Simulation summary

Q: What does DFT-PBEsol give for nickel (space group P63/mmc)?
A: The net magnetization is 0.61 μB/atom.
In experiments on Ni (fcc, Fm-3m), the saturation moment per atom is 0.61 μB (298 K).

Task: estimate the PW91 result for L10 FePt (space group P4/mmm).
Answer: net magnetization 1.58 μB/atom
In the lab, it shows a net moment of 1.7 μB/atom.

Q: What does DFT-HSE06 give for MnZn (space group Pm-3m)?
A: The net magnetization is 1.95 μB/atom.

Task: estimate the PBE+U result for Hf2CoO5 (space group Cmcm).
Answer: net magnetization 0.38 μB/atom

Task: estimate the PBE+rVV10L+U result for Ti2MnCdO6 (space group R3).
Answer: net magnetization 0.50 μB/atom

Q: What does DFT (LDA) give for ZnMnO3 (space group R32) (-1.5% biaxial strain in the (0001) plane)?
A: The net magnetization is 0.00 μB/atom.

Task: estimate the DFT-PBE result for a sheet of VS2 (remark: doubtful).
Answer: net magnetization 0.17 μB/atom

Q: What does PBE+U give for Ca2NiAlO5 (space group Ima2)?
A: The net magnetization is 0.11 μB/atom.

Q: What does DFT-r2SCAN give for CoScCsF6 (space group Imma)?
A: The net magnetization is 0.00 μB/atom.

Task: estimate the DFT-PBE result for NiVSi (space group F-43m) (on the lattice of TaNiSi).
Answer: net magnetization 0.32 μB/atom

Task: estimate the DFT (LDA) result for Co5Pt2Cu (space group P3m1).
Answer: net magnetization 1.08 μB/atom

Task: estimate the PBE+U result for Sn6GdNa4 (space group P63/mmc).
Answer: net magnetization 0.67 μB/atom

Task: estimate the DFT-PBEsol result for NaCl-type terbium nitride (+0.8% uniaxial strain along [111]).
Answer: net magnetization 3.04 μB/atom
Experiment gives unstrained TbN (Fm-3m) a saturation moment per atom of 3.15 μB (0 K).

Q: What does mBJ give for In2MoKF6 (space group Fm-3m)?
A: The net magnetization is 0.30 μB/atom.

Task: estimate the rev-vdW-DF2 result for ordered MnSe0.25Te0.75 (space group P4mm) (+0.5% biaxial strain in the (001) plane).
Answer: net magnetization 0.00 μB/atom

Q: What does DFT (LDA) give for chromium(II) bromide (space group P-1) (+1% biaxial strain in the (001) plane, other dimensions held)?
A: The net magnetization is 0.00 μB/atom.

Q: What does DFT-PBE give for CoRu (space group R-3m)?
A: The net magnetization is 0.00 μB/atom.

Q: What does PBE+U give for MgEu2CdP3 (space group C2/m)?
A: The net magnetization is 2.00 μB/atom.

Task: estimate the DFT (LDA) result for Ru3Ir2Co (space group C2/m) (-1% biaxial strain in the (100) plane).
Answer: net magnetization 0.00 μB/atom

Q: What does PBE+U give for Eu5Si2Bi2 (space group Cmce)?
A: The net magnetization is 4.02 μB/atom.

Task: estimate the DFT-PBEsol result for Pb2RuHfO6 (space group I4/m).
Answer: net magnetization 0.20 μB/atom

Task: estimate the DFT-r2SCAN result for CsCl-type ZrCu (+0.8% uniaxial strain along [110]) (remark: doubtful).
Answer: net magnetization 0.00 μB/atom

Task: estimate the DFT-PBEsol result for Fe2InP (space group P21) (-0.8% biaxial strain in the (100) plane).
Answer: net magnetization 0.54 μB/atom

Q: What does DFT-PBEsol give for TiGd2N3 (space group Immm)?
A: The net magnetization is 2.30 μB/atom.